DFT results

Task: estimate the SevenNet-0 (machine-learned potential) result for rhombohedral ScMnC2 (R-3m) (remark: doubtful: it relaxed to a cell whose proportions differ from the given one's by over 8%).
Answer: V/N 9.8 Å³/atom

Q: What does PET-OMat-S (machine-learned potential) give for Al2MnCo (P4/mmm)?
A: The V/N is 12.3 Å³/atom.

Q: What does DFT (PBEsol) give for cubic perovskite BaNbO3 (Pm-3m)?
A: The V/N is 13.9 Å³/atom.
In experiments on it, the volume is 13.18 Å³/atom (diffraction).

Q: What does DFT (PBEsol) give for orthorhombic PtAgCuAl (Pmmm) (uniaxial strain ∥ [010]: +0.8%)?
A: The V/N is 14.2 Å³/atom.

Q: What does MACE-MPA-0 (machine-learned potential) give for hexagonal ScRh6AsP3 (P-6)?
A: The V/N is 14.6 Å³/atom.

Q: What does SevenNet-0 (machine-learned potential) give for rhombohedral CdMgS2 (R3m) (+1% equibiaxial strain in (0001))?
A: The V/N is 24.9 Å³/atom.

Q: What does PET-OMat-S (machine-learned potential) give for orthorhombic RuV3O8 (Cmmm) (uniaxial strain ∥ [001]: -1%) (remark: doubtful: it relaxed to a cell whose proportions differ from the given one's by over 8%)?
A: The V/N is 10.4 Å³/atom.

Task: estimate the r2SCAN meta-GGA result for tetragonal NbNiAl2 (I-4m2) (-1.5% equibiaxial strain in (001)).
Answer: V/N 14.4 Å³/atom